Q: What does optB88-vdW give for CaPdO3 (space group P6322) (remark: doubtful)?
A: The mean electron effective mass is 2.05 m_e.

Q: What does r²SCAN give for the (110) surface plane of N3NbZr3 (space group Cmcm) (12.6 Å thick film)?
A: The work function is 3.16 eV.

Task: estimate the GGA-PBEsol result for Pd replacing Mo (PdMo) in wolframite-type magnesium molybdate (1 out of 4) (remark: doubtful).
Answer: calculated widest gap near the Fermi level 1.533 eV
In the lab, undoped MgMoO4 (C2/m) shows a band gap of 4.97 eV (single crystal, optical absorption edge).

Task: estimate the rMS-RPBEl result for a sheet of CrSeBr (space group P3m1) (3 layers).
Answer: net magnetic moment 1.00 μB/atom

Q: What does N12 give for Ag7Al3 (space group P-1) (remark: doubtful: it includes the strain energy of another functional's geometry)?
A: The formation energy is -0.04 eV/atom.

Q: What does GGA-PBEsol give for the (001) surface plane of AsPd2Se (space group P2_1/c) (11.4 Å thick film)?
A: The surface energy is 0.93 J/m2.

Task: estimate the mTASK result for a neutral missing I atom (VI) (4-fold site) in IO2 (space group P2_1/c) (calculated in a cell of 24 atoms).
Answer: net spin moment of the cell 1.001 μB and largest spin moment on one atom 0.343 μB

Task: estimate the r²SCAN result for a neutral missing S atom (VS) (site 2 of 2) in Cu2GeS4Sr (space group P3_221) (calculated in a cell of 24 atoms).
Answer: mean outward shift of the defect site's first shell of neighbours 0.098 Å and largest shift of a host atom 0.429 Å

Task: estimate the GGA-PBEsol result for the (11-20) surface of SrCoNi2 (space group R-3m) (4.0 Å film).
Answer: surface energy 1.56 J/m2

Task: estimate the r²SCAN result for P replacing Ge (PGe) in half-Heusler GeNiZr (space group F-43m) (1 out of 8).
Answer: lattice constant a 5.839 Å, mean distance from the doped site to its 4 nearest neighbours 2.487 Å and change in volume per atom -0.907 %

Task: estimate the SevenNet-0 (machine-learned potential) result for Mn substituting for Cu in Rh2CuAl (space group Fm-3m) (1 in 8).
Answer: substitution energy -0.51 eV

Q: What does GGA-PBEsol give for the (100) surface plane of Ag2CuPS4 (space group I-4) (5.5 Å thick film)?
A: The ionization energy is 5.46 eV.

Q: What does DFT-LDA give for Sr substituting for Ca in Ca6Sn2NS (space group Fm-3m) (1 in 18)?
A: The density of states within about 0.4 eV of the Fermi level is 0.522 states/eV per atom.

Q: What does BEEF-vdW give for Zr replacing Ti (ZrTi) in CaSb2Ti (space group R-3m) (1 out of 7)?
A: The density of states within about 0.4 eV of the Fermi level is 0.485 states/eV per atom.

Task: estimate the HSE12s result for a neutral Cu vacancy (next to 10 Cu and 2 Rh) in RhCu5 (space group R32) (24-atom cell).
Answer: density of states within about 0.4 eV of the Fermi level 0.288 states/eV per atom

Task: estimate the r2SCAN+D3(BJ) result for a 2D slab of S4SnTa (space group P2_1/m) (2-layer).
Answer: mean distance to the nearest neighbour 2.498 Å, height between the outermost atoms 9.002 Å and mean spacing of the layers 5.887 Å